Calculated properties

According to PBEsol, Ti$_2$GeSi$_3$ (Aem2) has a ΔE$_f$ of -0.4 eV per atom.

According to TPSS, InGaNAs (P3m1) has a ΔE$_f$ of 0.2 eV per atom.

According to PBEsol, Ti$_3$Co$_3$GeSi$_2$ (P-62m) (remark: doubtful: it includes the strain energy of another functional's geometry) has a ΔE$_f$ of -0.8 eV per atom.

At the PBEsol level, ZrTi2O6 (C222) shows a ΔE$_f$ of -3.1 eV per atom.

According to PBEsol, IrPt (Pm-3m) has a ΔE$_f$ of 0.4 eV per atom.

At the SevenNet-l3i5 (machine-learned potential) level, SbB4As5 (R3m) shows a ΔE$_f$ of 0.1 eV per atom.

According to BLYP, CoNi (P6$_3$/mmc) has a ΔE$_f$ of 0.0 eV per atom.

At the RPBE level, cubic RbFeF$_3$ (remark: not the ground state; doubtful: it includes the strain energy of another functional's geometry) shows a ΔE$_f$ of -2.2 eV per atom.

According to PET-OMat-S (machine-learned potential), AuCuSn$_2$ (R3) has a ΔE$_f$ of -0.1 eV per atom.

At the r2SCAN level, CeLaTa2Te2 (P4mm) (remark: doubtful: it includes the strain energy of another functional's geometry) shows a ΔE$_f$ of -0.4 eV per atom.

At the TPSS level, Si$_5$C$_3$Ge$_2$ (R3m) (remark: doubtful: it includes the strain energy of another functional's geometry) shows a ΔE$_f$ of 0.1 eV per atom.

According to WC, a 2D slab of SnCdSeTe (remark: doubtful: it includes the strain energy of another functional's geometry) has a ΔE$_f$ of -0.3 eV per atom.

At the revPBE level, Zr$_3$TaTi$_4$Si$_8$ (Pmm2) shows a ΔE$_f$ of -0.5 eV per atom.

At the LDA level, MgCd2ZnO4 (R3m) shows a ΔE$_f$ of -1.6 eV per atom.

According to PBEsol, Zr$_8$Al$_4$CN$_3$ (P-3m1) has a ΔE$_f$ of -1.1 eV per atom.

According to LDA, PtHgIn (P3m1) (P3m1 order with 33% unlike pairs) (remark: doubtful: it includes the strain energy of another functional's geometry) has a ΔE$_f$ of -0.2 eV per atom.

At the rVV10 level, GaAlBN$_3$ (P-3m1) shows a ΔE$_f$ of -0.2 eV per atom.

According to PBEsol, RuNi (P4/nmm) (remark: doubtful: it includes the strain energy of another functional's geometry) has a ΔE$_f$ of 0.1 eV per atom.

According to SevenNet-l3i5 (machine-learned potential), ScPb2TaO6 (P4/mmm) (started as Pmmm) has a ΔE$_f$ of -2.3 eV per atom.

At the PBE level, VPt$_3$ (Pm-3m) shows a ΔE$_f$ of -0.4 eV per atom. Experimentally, VPt3 (I4/mmm) has a formation enthalpy of -110 kJ/mol, or -0.284 eV/atom (direct synthesis calorimetry at 1473 K).

At the BLYP level, InPb$_2$BiO$_6$ (Fm-3m) (remark: doubtful: it includes the strain energy of another functional's geometry) shows a ΔE$_f$ of -0.9 eV per atom.

At the PBE+U level, Gd$_3$GaSb$_3$ (Cmce) shows a ΔE$_f$ of -0.7 eV per atom.

According to PBE, Bi4O4TeSe (Cmmm) (remark: doubtful: it includes the strain energy of another functional's geometry) has a ΔE$_f$ of -0.9 eV per atom.

At the PET-OMAD-S+D3(BJ) (machine-learned potential) level, Mo4SSe5Te2 (Pm) shows a ΔE$_f$ of -0.6 eV per atom.